Experimentally, In0.5Ga0.5N (alloy, wurtzite, P63mc) has a band gap of 1.75 eV (film, 295 K, optical absorption). When trigonal ordered In$_{0.5}$Ga$_{0.5}$N [P3m1, no. 156] (-0.75% [1-100] uniaxial strain) is calculated with HSE06@PBE, the calculated smallest valence-to-conduction band gap at the same k-point is 1.325 eV. When tetragonal Hf$_2$CaPbO$_6$ [P4/mmm, no. 123] (under 6 GPa) is calculated with HSE06@PBE, the calculated smallest valence-to-conduction band gap at the same k-point is 4.654 eV. In the lab, SiC (F-43m) shows a smallest direct gap of 6.0 eV (3C, 298 K). We ran PW91 on 3C-SiC [F-43m] and found that its calculated smallest valence-to-conduction band gap at the same k-point is 4.557 eV. When monoclinic ordered Sn$_{0.5}$Si$_{0.5}$O$_2$ [P2$_1$/c, no. 14] is calculated with DFT (r2SCAN), the calculated smallest valence-to-conduction band gap at the same k-point is 2.935 eV. When trigonal ordered YIn$_{0.5}$Ga$_{0.5}$O$_3$ [P-3m1, no. 164] is calculated with DFT (PBEsol), the calculated smallest valence-to-conduction band gap at the same k-point is 1.260 eV. When Mg2CdZn5Se8 [R3m] (-3% biaxial strain in the (0001) plane) is calculated with PBE+D2, the calculated smallest valence-to-conduction band gap at the same k-point is 0.872 eV. As measured, AlGa2N3 (alloy, P63mc) has a band gap of 4.09 eV (film, photoluminescence peak). When orthorhombic AlGa$_2$N$_3$ [Imm2, no. 44] is calculated with LDA (VWN), the calculated smallest valence-to-conduction band gap at the same k-point is 2.506 eV. When tetragonal ordered Ga$_{0.5}$Al$_{0.5}$Sb [P-4m2, no. 115] is calculated with HSEsol, the calculated smallest valence-to-conduction band gap at the same k-point is 1.363 eV. Measurements on Ba0.5Sr0.5TiO3 (alloy, Pm-3m) find a smallest direct gap of 3.96 eV (film, optical transmittance). We ran hybrid DFT (HSE06) on cubic ordered Ba$_{0.5}$Sr$_{0.5}$TiO$_3$ [Fm-3m, no. 225] (+1.5% [111] uniaxial strain) and found that its calculated smallest valence-to-conduction band gap at the same k-point is 3.250 eV. When trigonal ordered Ge$_{0.75}$Si$_{0.25}$ [P3m1, no. 156] (under +4.5% shear between [0001] and [11-20]) is calculated with GFN1-xTB (tight binding) (remark: doubtful: the gap is so narrow that the bands may be crossed or inverted), the calculated smallest valence-to-conduction band gap at the same k-point is 0.359 eV. When GeSiO4 [P21] (+1% uniaxial strain along [100]) is calculated with HSE06@PBE, the calculated smallest valence-to-conduction band gap at the same k-point is 5.902 eV. When rhombohedral ordered KCl$_{0.75}$Br$_{0.25}$ [R-3m, no. 166] ((0001)-plane biaxial strain: +3%, cell clamped out of plane) is calculated with PBE+D3, the calculated smallest valence-to-conduction band gap at the same k-point is 4.322 eV.